At the r2SCAN meta-GGA level, monoclinic ZnTeO3 (space group P21/c) shows a volume of 15 Å³/atom. As measured, ZnTeO3 (Pbca) has a volume of 14.46 Å³/atom (diffraction). According to DFT (PBEsol), trigonal Sc2PI2 (space group P-3m1) has a phonon-limited resistivity at 300 K of 27 μΩ cm. According to r2SCAN meta-GGA, Sr7NiGe (space group P-6m2) has a net magnetic moment of 0.1 μB/atom. According to DFT (PBEsol), NaPaO3 (space group R-3) has a density of 6.40 g/cm³. At the r²SCAN+rVV10 level, Rb2KNaO2 (space group Ibam) shows a change of the mean refractive index with pressure of 1.10 10⁻³ per GPa, a largest stress-optic coefficient of 10.78 per TPa, a largest acousto-optic figure of merit for longitudinal sound of 1.20 10⁻¹⁵ s³/kg and a largest Brillouin figure n⁷p²/ρv of 26.6 10⁻⁹ m² s/kg. According to r2SCAN meta-GGA, KN3 (space group C2/m) (remark: without LO-TO splitting) has a highest zone-center phonon frequency of 2142 cm-1. Measurements on KN3 (I4/mcm) find a highest zone-centre phonon of 2002 cm⁻¹ (infrared). At the r²SCAN+rVV10 level, tetragonal KLiS (space group P4/nmm) shows a volume of 21 Å³/atom. According to HSE06 hybrid DFT, ThPo2O6 (space group Immm) has a calculated band gap of 3.5 eV. At the DFT (PBEsol) level, cubic PdAuCd2 (space group Fm-3m) shows a calculated band gap of 0.0 eV. At the r²SCAN+rVV10 level, cubic RbIF2 (space group Pa-3) shows a net magnetic moment of 0.0 μB/atom. At the r²SCAN+rVV10 level, CsTi2As2H (space group P4/mmm) shows a formation energy of -0.8 eV/atom. At the r2SCAN meta-GGA level, LuRu2Si2 (space group I4/mmm) shows a formation energy of -0.9 eV/atom. According to r2SCAN meta-GGA, LiSb2 (space group P4/mmm) has a least plasma energy over polarisations of 8.01 eV, a share of sunlight that a flat surface absorbs of 9 %, a plasmonic quality −ε1/ε2 at 300 nm of 2.23, a reflectance at 300 nm of 71 %, a transmittance of daylight through a film 10 nm thick of 28 % and a contrast of the reflectance between polarisations at 300 nm of 23 points. At the r2SCAN meta-GGA level, tetragonal Th(CN2)2 (space group P4/mmm) shows a net magnetic moment of 0.0 μB/atom. At the r²SCAN+D4 level, trigonal ordered GaSe0.5S0.5 (space group P3m1) shows a formation energy of -0.7 eV/atom. At the r2SCAN meta-GGA level, eta-W3Mn3C shows a density of 13.54 g/cm³, an energy above competing phases of 68 meV/atom, a cohesive energy of 5.87 eV/atom and a states at Fermi level of 0.41 per eV per atom.